Within an independent-particle absorption spectrum (r2SCAN, shifted to HSE06's gap), beta-MgMoO₄ is found to have a computed energy of the absorption threshold above the fundamental gap of 0.16 eV, an optical birefringence at 589 nm of 0.037 and an index of refraction n for 589 nm light of 1.98. In experiments on it, the refractive index is 1.82 (powder, at 589 nm, least principal value, grain immersion in white light).
Within r2SCAN, rhombohedral Ni₃C(101̄4) surface (without spin polarization) is found to have a work function φ of 4.72 eV.
Within r2SCAN, a (211) slab of lanthanum erbium scandium oxide LaErSc₂O₆ (Pmc2₁, No. 26) is found to have a surface formation energy of 1.32 J/m^2.
Within HSE06, the magnesium sulfide MgS (F4̄3m, No. 216) is found to have a computed band gap of 4.55 eV.
LiMg₂GeP₃ (Cc, No. 9) was studied in r2SCAN, where its computed smallest direct band-gap energy E_g,dir equals 0.85 eV.
Within HSE06+D3, C₆Cl₆ (P2₁/c, No. 14) is found to have a computed band gap of 4.54 eV.
Within HSE06, ZnGeTe₂ (P3m1, No. 156) is found to have a computed smallest direct band-gap energy E_g,dir of 1.92 eV.
Within a photodiode's simulation (drift-diffusion, with HSE06's gap and AMSET on r2SCAN's bands), α-GeSe (Pnma, No. 62) (wavelength: 670, thickness: 2500, diameter: 30, bias: 5, gap: HSE06, bands: semilocal) is found to have a bandwidth (BW) as a photodiode of 4.18 GHz, a QE at 670 nm of 96 %, a bandwidth-efficiency product (BEP) of 4.03 GHz and a saturation current density J_sat of 967.7 A/cm².